Task: estimate the DFT (r2SCAN) result for ZrB₂ (space group No. 191) (at the lattice parameters of TiB₂) (remark: doubtful).
Answer: bare c-axis plasma frequency ω_p,c 4.651 eV

Q: What does DFT (PBEsol) give for HfRhCoAl (space group No. 99) (remark: doubtful)?
A: The bare c-axis plasma frequency ω_p,c is 2.422 eV.

Task: estimate the DFT (r2SCAN) result for VWCS (space group No. 160) (remark: doubtful).
Answer: bare c-axis plasma frequency ω_p,c 4.201 eV

Q: What does DFT (r2SCAN) give for rock-salt ZrC (space group Fm-3m) (+0.75% biaxial strain in the (001) plane) (remark: doubtful)?
A: The bare c-axis plasma frequency ω_p,c is 3.173 eV.

Task: estimate the DFT (PBEsol) result for TiAgNiAl (space group No. 99).
Answer: bare c-axis plasma frequency ω_p,c 4.142 eV, product of resistivity and electron mean free path, averaged over directions 8.051 10⁻¹⁶ Ω m², product of resistivity and electron mean free path in the ab plane 6.680 10⁻¹⁶ Ω m² and ρ_0λ along c 13.65 10⁻¹⁶ Ω m²

Q: What does DFT (PBEsol) give for AgAlSi (space group No. 129) (remark: doubtful)?
A: The bare c-axis plasma frequency ω_p,c is 4.131 eV.

Q: What does DFT (PBEsol) give for PtRhCu₂ (space group No. 119) (at the lattice parameters of PtAgCu₂)?
A: The bare c-axis plasma frequency ω_p,c is 3.398 eV, the product of resistivity and electron mean free path, averaged over directions is 12.10 10⁻¹⁶ Ω m², the product of resistivity and electron mean free path in the ab plane is 11.43 10⁻¹⁶ Ω m² and the ρ_0λ along c is 13.70 10⁻¹⁶ Ω m².

Q: What does DFT (PBEsol) give for TaVC2 (space group P-6m2)?
A: The bare c-axis plasma frequency ω_p,c is 6.769 eV, the product of resistivity and electron mean free path, averaged over directions is 8.451 10⁻¹⁶ Ω m², the product of resistivity and electron mean free path in the ab plane is 10.96 10⁻¹⁶ Ω m², the ρ_0λ along c is 5.795 10⁻¹⁶ Ω m² and the Poisson's ratio (Voigt–Reuss–Hill average) is 0.358.

Task: estimate the DFT (PBEsol) result for PtAl₄ (space group No. 139) (remark: doubtful).
Answer: bare c-axis plasma frequency ω_p,c 5.673 eV and ρ_0λ along c 16.22 10⁻¹⁶ Ω m²

Task: estimate the DFT (PBEsol) result for MgAlSi (space group No. 129) (at the lattice parameters of NaAlSi) (remark: doubtful).
Answer: bare c-axis plasma frequency ω_p,c 5.402 eV

Q: What does DFT (PBEsol) give for rhombohedral Sb (-2% (0001) biaxial strain)?
A: The bare c-axis plasma frequency ω_p,c is 2.887 eV, the ρ_0λ along c is 40.51 10⁻¹⁶ Ω m², the energy relative to the unstrained structure is 7.260 meV per atom, the average in-plane stress (tensile positive) is -1.667 GPa and the Fermi velocity averaged over the Fermi surface is 6.233 10⁵ m/s.

Task: estimate the DFT (PBEsol) result for alpha-Ta2C (space group P-3m1) (at 6 GPa) (remark: doubtful).
Answer: bare c-axis plasma frequency ω_p,c 3.890 eV

Q: What does DFT (r2SCAN) give for PtCu (space group No. 141) (remark: doubtful)?
A: The bare c-axis plasma frequency ω_p,c is 4.552 eV.

Q: What does DFT (PBEsol) give for WC-type NbN (space group P-6m2) (remark: doubtful)?
A: The bare c-axis plasma frequency ω_p,c is 1.395 eV.
In experiments on NbN (Fm-3m), the plasma energy is 7.17 eV (film, 295 K, Drude-Lorentz fit to published optical spectra).

Task: estimate the DFT (r2SCAN) result for NbVC (space group No. 156) (remark: doubtful).
Answer: bare c-axis plasma frequency ω_p,c 2.987 eV

Task: estimate the DFT (r2SCAN) result for CoNiGe₂ (space group No. 123).
Answer: bare c-axis plasma frequency ω_p,c 6.026 eV, product of resistivity and electron mean free path, averaged over directions 10.06 10⁻¹⁶ Ω m², product of resistivity and electron mean free path in the ab plane 10.00 10⁻¹⁶ Ω m² and ρ_0λ along c 10.18 10⁻¹⁶ Ω m²

Q: What does DFT (PBE) give for beta-Sn (space group No. 141) (+1.5% (001) biaxial strain)?
A: The bare c-axis plasma frequency ω_p,c is 8.157 eV, the product of resistivity and electron mean free path, averaged over directions is 8.483 10⁻¹⁶ Ω m², the product of resistivity and electron mean free path in the ab plane is 8.031 10⁻¹⁶ Ω m² and the ρ_0λ along c is 9.561 10⁻¹⁶ Ω m².

Q: What does DFT (r2SCAN) give for AlB2-type HfB₂ (remark: doubtful)?
A: The bare c-axis plasma frequency ω_p,c is 4.723 eV.

Q: What does DFT (r2SCAN) give for WHfN₂ (space group No. 187) (at the lattice parameters of WMoN₂) (remark: doubtful)?
A: The bare c-axis plasma frequency ω_p,c is 0.969 eV.

Q: What does DFT (PBE) give for bcc W (biaxially strained by -3% in the (001) plane, cell otherwise fixed)?
A: The bare c-axis plasma frequency ω_p,c is 8.397 eV, the product of resistivity and electron mean free path, averaged over directions is 7.020 10⁻¹⁶ Ω m², the product of resistivity and electron mean free path in the ab plane is 6.966 10⁻¹⁶ Ω m² and the ρ_0λ along c is 7.129 10⁻¹⁶ Ω m².
Experiment gives W (Im-3m) a product of resistivity and mean free path of 10.1 10⁻¹⁶ Ω m² (film, by Fuchs' model, Fuchs-Sondheimer fit of resistivity against thickness). Experiment gives unstrained W (Im-3m) a plasma energy of 6.2 eV (295 K, Drude fit).

Q: What does DFT (r2SCAN) give for D022 TaAl₃ (remark: doubtful)?
A: The bare c-axis plasma frequency ω_p,c is 1.991 eV.

Q: What does DFT (r2SCAN) give for VMoC (space group No. 119) (remark: doubtful)?
A: The bare c-axis plasma frequency ω_p,c is 2.070 eV.

Q: What does DFT (PBE) give for AlB2-type TiB₂ (+2% (0001) biaxial strain) (remark: doubtful)?
A: The bare c-axis plasma frequency ω_p,c is 3.152 eV.

Q: What does DFT (PBEsol) give for WTaGe₂Si₂ (space group No. 123) (remark: doubtful)?
A: The bare c-axis plasma frequency ω_p,c is 2.667 eV and the ρ_0λ along c is 43.45 10⁻¹⁶ Ω m².